compound  space group  system  measured  functional  remark  result
Y4AsP2  R-3m  -  -  r2SCAN+rVV10  -  density ρ 4.59 g cm⁻³; energy relative to competing phases 38 meV per atom; cohesive energy (E_coh) 5.50 eV atom⁻¹; DOS at EF 0.32 per eV per atom
RuMoAs2  Pmn2_1  -  -  DFT-r2SCAN  -  average volume per atom 15.7 Å³ per atom
Lu2TaO8As  I-4  -  -  DFT-HSE06  -  calculated electronic band gap 6.08 eV
Rh4Mn3Hf  Im-3m  -  -  DFT-r2SCAN  -  maximum local moment m_max 3.94 μ_B; saturation magnetization 1.34 T; magnitude of the spin polarization at the Fermi level 58 %; energy by which FM order is favored over the best competing order 27 meV per magnetic atom
SrCa2Br6  P321  -  -  r2SCAN+rVV10  -  density ρ 3.57 g cm⁻³; energy relative to competing phases 33 meV per atom; cohesive energy (E_coh) 3.99 eV atom⁻¹
SrSiO3  P21  -  SrSiO3 (C2/c): formation enthalpy -1633.9 kJ/mol (298 K)  DFT-PBE  -  E_form -2.96 eV atom⁻¹
MnLuF6  C2/c  -  -  r2SCAN+U  the magnetic order is undecided  maximum local moment m_max 3.30 μ_B; saturation magnetization 0.29 T; energy by which FM order is favored over the best competing order 0.0 meV per magnetic atom
Bi3Ni  Pnma  -  density 10.9 g/cm³ (single crystal, X-ray density, X-ray diffraction)  DFT-r2SCAN  -  density ρ 10.31 g cm⁻³; energy relative to competing phases 26 meV per atom; cohesive energy (E_coh) 2.85 eV atom⁻¹; DOS at EF 0.58 per eV per atom
UEu2LaN4  Fmm2  -  -  DFT-r2SCAN  -  shear elastic modulus 61 GPa; E-modulus 157 GPa
WCrI2Cl4  P-1  -  -  DFT-r2SCAN  -  magnetic polarization (J = μ_0M) from r2SCAN 0.00 T
Ac2O2Se  Pnma  -  -  DFT-PBE  -  density ρ 8.25 g cm⁻³; energy relative to competing phases 54 meV per atom; cohesive energy (E_coh) 6.23 eV atom⁻¹
bismuth telluride chloride (BiTeCl)  P3m1  -  -  r2SCAN+D4  -  net magnetic moment μ 0.00 μ_B/atom
tetragonal lanthanum fluoride selenide  -  -  band gap 2.2 eV  DFT-HSE06  -  calculated direct band gap 1.93 eV; density ρ 6.38 g cm⁻³
BeSbF5  Pna21  -  -  r2SCAN+rVV10  -  E_form -2.92 eV atom⁻¹
Heusler MnCo2Sb  Fm-3m  transition: Curie  -  r2SCAN linear response, Monte Carlo  -  Curie temperature from linear response 1304 K
NiNa2F4  I4/mmm  -  -  r2SCAN+rVV10  -  E_form -2.64 eV atom⁻¹
beta-platinum(IV) oxide  Pnnm  -  -  DFT-r2SCAN  -  average volume per atom 10.7 Å³ per atom
AlZn2Mn3  P-3m1  -  -  DFT-r2SCAN  -  maximum local moment m_max 3.72 μ_B; saturation magnetization 0.45 T; magnitude of the spin polarization at the Fermi level 8 %; energy by which FM order is favored over the best competing order -4 meV per magnetic atom
CuBaTeF  P4/nmm  -  -  DFT-r2SCAN  -  E_form -2.14 eV atom⁻¹
RuPt3  Pm-3m  -  -  DFT-r2SCAN  -  energy by which FM order is favored over the best competing order -139 meV per magnetic atom
FeCuLiF6  P4_2nm  -  -  r2SCAN+U  -  E_form -2.49 eV atom⁻¹
Zn4Ni2Ca13  Immm  -  -  DFT-r2SCAN  -  average volume per atom 31.9 Å³ per atom
SnGd2I2  P-3m1  -  -  r2SCAN+rVV10  -  density ρ 6.34 g cm⁻³; energy relative to competing phases -19 meV per atom; cohesive energy (E_coh) 4.27 eV atom⁻¹
Hg4CsAs3  P4/mmm  -  -  DFT-r2SCAN  -  net magnetic moment μ 0.00 μ_B/atom
CsBrF2  R-3m  -  -  r2SCAN+rVV10  -  net magnetic moment μ 0.00 μ_B/atom
BiYCe  I4/mmm  -  -  DFT-PBE  -  maximum local moment m_max 0.50 μ_B; saturation magnetization 0.00 T; magnitude of the spin polarization at the Fermi level 0.0 %; energy by which FM order is favored over the best competing order -1 meV per magnetic atom
monoclinic MnSb2S4  C2/m  -  MnSb2S4 (Pnma): volume 22.45 Å³/atom (diffraction)  r2SCAN+rVV10  -  average volume per atom 25.2 Å³ per atom
CrInF3  I4/mcm  -  -  r2SCAN+U  -  density ρ 4.84 g cm⁻³; energy relative to competing phases 129 meV per atom
NbAgF6  R-3  -  -  r2SCAN+U  -  average volume per atom 16.1 Å³ per atom
Sn16ICl8F55  Pm  -  -  r2SCAN+rVV10  -  bulk elastic modulus 32 GPa
Lu2TeO6  P21212  -  -  DFT-HSE06  -  E_form -2.58 eV atom⁻¹
NaSiB3  R-3m  -  -  DFT-r2SCAN  -  E_form -0.15 eV atom⁻¹